Calculated properties

compound & space group & system & method & result & expt. \\
\hline
Li$_{2}$CaO$_{2}$ & P$\bar{3}$m1 & gap: HSE06, wavelength: 589, thickness: 500 & an independent-particle absorption spectrum (r2SCAN, shifted to HSE06's gap) & calculated height of the onset of absorption above the band gap 0.28 eV; refractive index at 589 nm 1.76; birefringence at 589 nm 0.004 & - \\
MnTiO$_{3}$-I & - & gap: HSE06, wavelength: 589, thickness: 500 & an independent-particle absorption spectrum (r2SCAN+U, shifted to HSE06's gap) & calculated height of the onset of absorption above the band gap 0.06 eV; refractive index at 589 nm 2.35; birefringence at 589 nm 0.125 & refractive index = 2.21 (pyrophanite, single crystal, at 589 nm, along c, natural mineral), size of the birefringence = 0.27 (pyrophanite, at 589 nm) \\
orthorhombic CdSnO$_{3}$ & - & gap: HSE06, wavelength: 589, thickness: 500 & an independent-particle absorption spectrum (r2SCAN, shifted to HSE06's gap) & calculated height of the onset of absorption above the band gap 0.72 eV; refractive index at 589 nm 2.10; birefringence at 589 nm 0.005 & - \\
CaSiP$_{2}$ & P4$_{1}$2$_{1}$2 & gap: HSE06, wavelength: 589, thickness: 500 & an independent-particle absorption spectrum (r2SCAN, shifted to HSE06's gap) & calculated height of the onset of absorption above the band gap 0.59 eV; refractive index at 589 nm 3.28; birefringence at 589 nm 0.029 & - \\
PdSeO$_{3}$ & C2/m & gap: HSE06, wavelength: 589, thickness: 500 & an independent-particle absorption spectrum (r2SCAN+rVV10, shifted to HSE06's gap) & calculated height of the onset of absorption above the band gap 0.78 eV; refractive index at 589 nm 2.27; birefringence at 589 nm 0.347 & - \\
spinel Ni$_{2}$GeO$_{4}$ & - & gap: HSE06, wavelength: 589, thickness: 500 & an independent-particle absorption spectrum (r2SCAN, shifted to HSE06's gap) & calculated height of the onset of absorption above the band gap 0.36 eV; refractive index at 589 nm 2.09; birefringence at 589 nm 0.016 & - \\
Ca$_{2}$MoO$_{5}$ & C2 & gap: HSE06, wavelength: 589, thickness: 500 & an independent-particle absorption spectrum (r2SCAN, shifted to HSE06's gap) & calculated height of the onset of absorption above the band gap 0.13 eV; refractive index at 589 nm 2.01; birefringence at 589 nm 0.164 & - \\
Li2CoSiO4 & Pmn21 & gap: HSE06, wavelength: 589, thickness: 500 & an independent-particle absorption spectrum (r2SCAN+U, shifted to HSE06's gap) & calculated height of the onset of absorption above the band gap 0.13 eV; refractive index at 589 nm 1.70; birefringence at 589 nm 0.026 & - \\
HgZn$_{2}$Te$_{3}$ & Cc & gap: HSE06, wavelength: 589, thickness: 500 & an independent-particle absorption spectrum (r2SCAN+rVV10, shifted to HSE06's gap) & calculated height of the onset of absorption above the band gap 0.05 eV; refractive index at 589 nm 3.36; birefringence at 589 nm 0.068 & - \\
Sr$_{3}$WO$_{6}$ & P2$_{1}$/c & gap: HSE06, wavelength: 589, thickness: 500 & an independent-particle absorption spectrum (r2SCAN, shifted to HSE06's gap) & calculated height of the onset of absorption above the band gap 0.37 eV; refractive index at 589 nm 2.03; birefringence at 589 nm 0.021 & - \\
Zr3TiMo8O32 & C2 & gap: own, wavelength: 589, thickness: 500 & r2SCAN & calculated height of the onset of absorption above the band gap 0.16 eV; calculated Kane energy of the transition across the least direct gap 0.00 eV; refractive index at 589 nm 2.33; birefringence at 589 nm 0.212 & - \\
benitoite-type BaSi$_{4}$O$_{9}$ & - & gap: G0W0, wavelength: 193, thickness: 500 & an independent-particle absorption spectrum (r2SCAN, shifted to G0W0's gap) & calculated height of the onset of absorption above the band gap 1.42 eV; refractive index at 193 nm 1.69; birefringence at 193 nm 0.016 & - \\
pyrochlore Y2Ti2O7 & Fd-3m & gap: HSE06, wavelength: 589, thickness: 500 & an independent-particle absorption spectrum (r2SCAN, shifted to HSE06's gap) & calculated height of the onset of absorption above the band gap 0.03 eV; refractive index at 589 nm 2.25; birefringence at 589 nm 0.000 & refractive index = 2.34 (quoted bulk value) \\
rutile SnO$_{2}$ & - & gap: G0W0, wavelength: 589, thickness: 500 & an independent-particle absorption spectrum (r2SCAN, shifted to G0W0's gap) & calculated height of the onset of absorption above the band gap 0.78 eV; refractive index at 589 nm 1.94; birefringence at 589 nm 0.075 & refractive index = 1.9968 (cassiterite, at 589 nm, anisotropic crystal), size of the birefringence = 0.096 (cassiterite, at 589 nm, mean value, natural mineral) \\
MgBeSe$_{2}$ & I$\bar{4}$2d & gap: HSE06, wavelength: 589, thickness: 500 & an independent-particle absorption spectrum (r2SCAN, shifted to HSE06's gap) & calculated height of the onset of absorption above the band gap 0.59 eV; refractive index at 589 nm 2.31; birefringence at 589 nm 0.010 & - \\
Li$_{12}$Fe$_{4}$SbO$_{3}$(HPO$_{4}$)$_{3}$(PO$_{4}$)$_{4}$(OH) & P1 & gap: own, wavelength: 589, thickness: 500 & r2SCAN+U & calculated height of the onset of absorption above the band gap 0.08 eV; calculated Kane energy of the transition across the least direct gap 0.00 eV; refractive index at 589 nm 1.77; birefringence at 589 nm 0.108 & - \\
MnAlSiO$_{5}$ & Pnnm & gap: HSE06, wavelength: 589, thickness: 500 & an independent-particle absorption spectrum (r2SCAN+U, shifted to HSE06's gap) & calculated height of the onset of absorption above the band gap 0.19 eV; refractive index at 589 nm 1.77; birefringence at 589 nm 0.128 & - \\
Ca$_{3}$PbSe$_{4}$ & Pmmm & gap: HSE06, wavelength: 589, thickness: 500 & an independent-particle absorption spectrum (r2SCAN, shifted to HSE06's gap) & calculated height of the onset of absorption above the band gap 0.14 eV; refractive index at 589 nm 2.93; birefringence at 589 nm 0.570 & - \\
Sc$_{4}$Ti$_{3}$O$_{12}$ & P$\bar{1}$ & gap: HSE06, wavelength: 589, thickness: 500 & an independent-particle absorption spectrum (r2SCAN, shifted to HSE06's gap) & calculated height of the onset of absorption above the band gap 0.10 eV; refractive index at 589 nm 2.25; birefringence at 589 nm 0.081 & - \\
Ba$_{2}$Si$_{5}$N$_{8}$ & Pmn2$_{1}$ & gap: HSE06, wavelength: 589, thickness: 500 & an independent-particle absorption spectrum (r2SCAN, shifted to HSE06's gap) & calculated height of the onset of absorption above the band gap 0.37 eV; refractive index at 589 nm 2.14; birefringence at 589 nm 0.017 & - \\
TlInS$_{2}$-III & - & gap: HSE06, wavelength: 589, thickness: 500 & an independent-particle absorption spectrum (r2SCAN+rVV10, shifted to HSE06's gap) & calculated height of the onset of absorption above the band gap 1.23 eV; refractive index at 589 nm 3.38; birefringence at 589 nm 0.575 & TlInS2 (C2/c): refractive index = 2.56 (in the basal plane, 300 K, Wemple-DiDomenico fit to the index from reflection and transmission) \\
ilmenite-type LiNbO$_{3}$ & R$\bar{3}$ & gap: HSE06, wavelength: 589, thickness: 500 & an independent-particle absorption spectrum (r2SCAN, shifted to HSE06's gap) & calculated height of the onset of absorption above the band gap 0.03 eV; refractive index at 589 nm 2.11; birefringence at 589 nm 0.262 & LiNbO3 (R3c): refractive index = 2.2 (at 1550 nm), size of the birefringence = 0.0919 (single crystal, at 600 nm) \\
SrNb$_{2}$O$_{6}$ & P2$_{1}$/c & gap: HSE06, wavelength: 589, thickness: 500 & an independent-particle absorption spectrum (r2SCAN, shifted to HSE06's gap) & calculated height of the onset of absorption above the band gap 0.25 eV; refractive index at 589 nm 2.19; birefringence at 589 nm 0.122 & - \\
In$_{3}$AlO$_{6}$ & R$\bar{3}$ & gap: HSE06, wavelength: 589, thickness: 500 & an independent-particle absorption spectrum (r2SCAN+rVV10, shifted to HSE06's gap) & calculated height of the onset of absorption above the band gap 0.53 eV; refractive index at 589 nm 1.97; birefringence at 589 nm 0.015 & - \\